| Compound | Space group | Case | Functional | Remark | Result | experiment |
|---|---|---|---|---|---|---|
| CoTi<sub>3</sub> (1 0 0) surface | Imm2 | 4.3 Å film | PBEsol | - | γ<sub>surf</sub> 2.3 J/m2 | - |
| C54-titanium disilicide | - | - | r2SCAN+D3(BJ) | - | average volume per atom 14 A^3/atom | volume 14.14 Å³/atom (diffraction) |
| InGa2P2Sb | Cm | (010) surface, 8.2 Å film | vdW-DF | - | computed energy band gap 1.2 eV | - |
| AlGa<sub>3</sub>N<sub>2</sub>As<sub>2</sub> | P1 | - | WC | doubtful: the average over energy may be far from the value at the Fermi level itself, and can even change the other way | electronic density of states near the Fermi level (within about 0.4 eV) 0.094 states/eV per atom | - |
| CuPtCeLaMg<sub>4</sub> | Amm2 | - | PBEsol+SOC | - | magnetic moment per atom 0.1 Bohr magnetons per atom | - |
| MoNbTa<sub>2</sub>Se<sub>8</sub> | P-6m2 | In-for-Nb substitution, 1 in 4 | LDA | doubtful: the cells may differ in a second way, such as a distortion that only some of them made, so their differences needn't come from the stated change | electronic density of states near the Fermi level (within about 0.4 eV) 0.501 states/eV per atom | - |
| Ir<sub>5</sub>Ge<sub>7</sub> | I4mm | neutral Ge monovacancy (site 1 of 3), 36-atom cell | vdW-DF-cx | - | electronic density of states near the Fermi level (within about 0.4 eV) 0.366 states/eV per atom | - |
| AlPtCoMn (1 1 0) surface | F-43m | 8.4 Å film | r2SCAN | doubtful | near-E<sub>F</sub> spin polarization 3.34 % | - |
| Cs<sub>2</sub>UO<sub>4</sub> (cesium uranate) | I4/mmm | (1 0 0) surface plane, 10.9 Å film | HSE06 | - | nearest-neighbor distance averaged over all atoms 2.307 angstrom; distance between the top and bottom atomic planes of the slab 8.927 angstrom; shortest nearest-neighbor distance 1.828 angstrom | - |
| Fe<sub>12</sub>B<sub>5</sub>Si | Immm | neutral Si-on-Fe antisite defect (14-fold site), 36-atom cell, from the pure elements | SevenNet-l3i5 (machine-learned potential) | - | energy of formation 0.4 eV | - |
| RhSbO<sub>4</sub> | P2<sub>1</sub>/c | Ti-for-Sb substitution, 25% Ti | LAK | - | computed widest DOS gap near the Fermi level E<sub>F</sub> 1.049 eV; computed highest occupied to lowest unoccupied eigenvalue gap 0.000 eV | - |
| FeZnPO<sub>5</sub> | P-1 | neutral O monovacancy (site 2 of 5), 32-atom cell | MS-B86bl | - | cell spin magnetic moment 0.002 μ_B; maximum site-projected spin moment 4.020 μ_B | - |
| Ti<sub>2</sub>PS<sub>2</sub> | R-3m | vanadium-for-Ti substitution, 1 in 14 | r2SCAN+D3(BJ) | - | energy of substitution 1.3 eV | - |
| TaMoS<sub>4</sub> | P-6m2 | Sb-for-S substitution (next to 3 Mo), 1 in 16 | HSE06 | - | electronic density of states near the Fermi level (within about 0.4 eV) 0.403 states/eV per atom | - |
| L12 Al<sub>3</sub>Dy | - | - | PBEsol+U | - | magnetic moment per atom 1.2 Bohr magnetons per atom | - |
| YAgSeTe | Cmm2 | neutral Se interstitial, 32-atom cell | HSE06 | - | computed widest DOS gap near the Fermi level E<sub>F</sub> 1.335 eV; computed highest occupied to lowest unoccupied eigenvalue gap 1.335 eV | - |
| ScAsS<sub>4</sub> | P-1 | - | rev-vdW-DF2 | - | average volume per atom 22 A^3/atom | - |
| Ti<sub>4</sub>C<sub>3</sub>Bi | R-3m | - | PBEsol | doubtful: the average over energy may be far from the value at the Fermi level itself, and can even change the other way | electronic density of states near the Fermi level (within about 0.4 eV) 0.557 states/eV per atom | - |
| CaV3Sb4 | Fmmm | - | mTASK | - | electronic density of states near the Fermi level (within about 0.4 eV) 0.689 states/eV per atom | - |
| Sn2TiTe5Se | Cm | - | HSE06 | - | electronic density of states near the Fermi level (within about 0.4 eV) 0.506 states/eV per atom | - |
| NiNb<sub>3</sub> | Pm-3n | Cu-for-Ni substitution, 1 in 8 | HSE06 | - | electronic density of states near the Fermi level (within about 0.4 eV) 0.842 states/eV per atom | - |
| CdO (cadmium oxide) | P6<sub>3</sub>mc | neutral Cd monovacancy (site 1 of 2), 32-atom cell | r2SCAN | doubtful: the moment doesn't fit the electron count, so bands are partly filled on this k-mesh | cell spin magnetic moment 1.749 μ_B; maximum site-projected spin moment 0.467 μ_B | - |
| GaCd<sub>2</sub>AgO<sub>4</sub> | I-42m | - | WC | doubtful: the average over energy may be far from the value at the Fermi level itself, and can even change the other way | electronic density of states near the Fermi level (within about 0.4 eV) 0.254 states/eV per atom | - |
| Al<sub>5</sub>P<sub>2</sub>AsSb<sub>2</sub> | Imm2 | - | PBEsol+D3 | - | hole effective mass (harmonic mean over directions) 0.314 m0 | - |
| AlAg<sub>7</sub>Au<sub>3</sub> | P3 | neutral Ag monovacancy (next to 9 Ag and 3 Au), 33-atom cell, from the pure elements | r2SCAN | - | energy of formation 0.6 eV | - |
| Ta<sub>5</sub>ZrC<sub>6</sub> | P2/m | neutral Ta monovacancy (site 3 of 3), 24-atom cell | r2SCAN | - | electronic density of states near the Fermi level (within about 0.4 eV) 0.240 states/eV per atom | - |
| Zr<sub>3</sub>Mg (0 0 1) surface | Pmmn | 11.0 Å film | WC | doubtful: it includes the strain energy of another functional's geometry | γ<sub>surf</sub> 1.4 J/m2 | - |
| TiZr<sub>2</sub>HfS<sub>8</sub> | P-3m1 | O-for-S substitution (site 1 of 4), 1 in 24 | r2SCAN+D3(BJ) | - | unit cell dimension a 3.582 angstrom; unit-cell parameter c 23.24 angstrom; average distance from the dopant site to its 3 nearest neighbors 2.096 angstrom; atomic volume change ΔΩ/Ω<sub>0</sub> -1.005 % | - |
| PbIn<sub>2</sub>ThTe<sub>4</sub> | P2/m | I-for-Te substitution (next to 3 In, 2 Pb and 1 Th), 1 in 16 | r2SCAN | doubtful: the moment doesn't fit the electron count, so bands are partly filled on this k-mesh | cell spin magnetic moment 0.834 μ_B; maximum site-projected spin moment 0.165 μ_B | - |
| Ag<sub>5</sub>Au (1 1 0) surface | P4/mmm | 4.1 Å film | r2SCAN | - | nearest-neighbor distance averaged over all atoms 2.833 angstrom; distance between the top and bottom atomic planes of the slab 2.033 angstrom; shortest nearest-neighbor distance 2.804 angstrom | - |
| CsRbPdSe2 | Imm2 | (010) surface, 7.6 Å film | r2SCAN | - | ionisation energy 3.9 eV | - |
| WTaS<sub>4</sub> | Pmmn | neutral Ta-on-W antisite defect, 24-atom cell, from the pure elements | MS1 | doubtful: it includes the strain energy of another functional's geometry | energy of formation -0.7 eV | - |